With bond-order (force field), we obtain for CdZn4Te5 (space group P3m1) (+1% biaxial strain in the (0001) plane) a V/N of 29 Å³ per atom. Calculations on Li2CdSiSe2STe (space group Cm) with DD-RSH-CAM+SOC yield a calculated VBM–CBM gap of 3.0 eV. With r²SCAN+D3(BJ), we obtain for BaRhO₆I (space group #149) (sheared by +6.75% between the [112̄0] and [0001] axes) a calculated VBM–CBM gap of 2.1 eV. Calculations on EuSnSeTe (space group #166) with DFT-PBEsol yield a lowest optical phonon frequency at Γ (imaginary shown as negative) of 33.69 cm^-1. With DFT-PBEsol, we obtain for CaAgSiGe₂ (space group #107) a V/N of 20 Å³ per atom. Calculations on ReMo₂S₅Te (space group #8) with r²SCAN+D3(BJ) yield a DOS near EF (about ±0.4 eV) of 0.481 states/eV per atom and a highest Γ-point phonon frequency of the simulation cell of 412.5 cm^-1. With SevenNet-0 (machine-learned potential), we obtain for SrMgO₂ (space group #152) (constrained to the BaMgO₂ lattice) (remark: without LO-TO splitting) a maximum zone-center phonon frequency (no LO-TO splitting) of 523 cm^-1. Calculations on LiFeBr₄ (space group #82) (constrained to the LiFeCl₄ lattice) with DFT-PBEsol yield a magnetic moment per atom of 0.8 μB per atom. With DFT-HSE06, we obtain for NbPt₄ (space group #87) a V/N of 15 Å³ per atom. With vdW-DF2, we obtain for ordered InP₀.₄As₀.₆ (space group #119) a lowest optical phonon frequency at Γ (imaginary shown as negative) of 42.19 cm^-1. Calculations on Cu2CdSiSeTe3 (space group Cm) with DFT-r2SCAN yield an orientationally averaged effective hole mass (harmonic average) of 0.217 m₀. With SevenNet-l3i5 (machine-learned potential), we obtain for ordered Ba₁.₂₅Sr₀.₇₅Au (space group #8) a G_Hill of 4.16 GPa, a Young's modulus (Voigt–Reuss–Hill average) of 10.92 GPa, a highest Γ-point phonon frequency of the simulation cell of 113.1 cm^-1, an alloy formation enthalpy from the P3̄m1 parent compounds Ba₂Au and Sr₂Au of 4.828 meV per atom, a ν (Hill average) of 0.312 and a vL (polycrystal) of 1.798 km/s. With DFT-PBEsol, we obtain for Sc₃RuAl₃Sn₂ (space group #189) (remark: doubtful) an e-ph resistivity at room temperature (I ∥ ab) of 68.77 μΩ cm, a phonon-limited resistivity along the c axis at room temperature of 47.98 μΩ cm, a λe-ph of 0.245 and an electronic mean free path ℓ at room temperature of 6.454 nm. With EAM (force field), we obtain for CuAl (space group #10) (remark: doubtful: it relaxed to a cell whose proportions differ from the given one's by over 8%) a V/N of 15 Å³ per atom. Experimentally, CuAl (C2/m) has a volume of 14.03 Å³/atom (diffraction). With HISS, we obtain for V₂CdCl₆ (space group #12) (remark: not the ground state) a calculated VBM–CBM gap of 4.1 eV. With GFN1-xTB (tight binding), we obtain for ordered GaP₀.₂₅As₀.₅Sb₀.₂₅ (space group #121) an incompressibility of 60 GPa. Calculations on Cs2PdH6 (space group Fm-3m) with DFT-PBEsol yield an electron effective mass of 1.02 m₀. Calculations on TiAuZnGa (space group #47) with DFT-r2SCAN yield a V/N of 16 Å³ per atom. With rev-vdW-DF2, we obtain for Co₂Ni₂GaHg₃ (space group #69) (remark: doubtful: it includes the strain energy of another functional's geometry) a heat of formation of 0.2 eV/atom. Calculations on Sr₄N₂HI (space group #166) with DFT-PBEsol yield a G_Hill of 29.68 GPa, a Young's modulus (Voigt–Reuss–Hill average) of 72.99 GPa, an elastic stiffness c11 of 98.40 GPa, an elastic stiffness c12 of 28.86 GPa and an elastic stiffness c13 of 21.99 GPa. Calculations on SnGe₇Si₄ (space group #1) (+1.6% equibiaxial strain in (001)) with DFT-r2SCAN yield a V/N of 23 Å³ per atom. Calculations on LiHfNO (space group #187) with DFT (LDA) yield a calculated VBM–CBM gap of 1.7 eV. Calculations on PbTiO3 (space group Imma) with DFT-r2SCAN yield a relative permittivity εr (electronic contribution, averaged over directions) of 6.984 and a n∞ (orientational average) of 2.643. Experiment gives PbTiO3 (P4mm) an electronic permittivity of 6.25. Experiment gives PbTiO3 (tetragonal, P4mm) a refractive index of 2.75 (at 589 nm). With MACE-MPA-0 (machine-learned potential), we obtain for TaW₃ (space group #10) a G_Hill of 128.5 GPa, a Young's modulus (Voigt–Reuss–Hill average) of 342.0 GPa, a ν (Hill average) of 0.331, a vL (polycrystal) of 5.255 km/s, a polycrystalline transverse sound velocity of 2.644 km/s and an elastic Debye temperature θD of 346.5 K.